Computed values

compound & symmetry & case & functional & result & observed \\
\hline
ordered W₀.₂₅Mo₀.₇₅N & P6̄m2, no. 187 & - & DFT (PBEsol) & volume per atom 9.9 Å³ per atom & - \\
wurtzite lithium iodide & - & under +3% shear between [112̄0] and [0001] & WC & calculated smallest direct gap 4.245 eV & LiI (P63mc): optical gap 6.12 eV (film, exciton spectrum) \\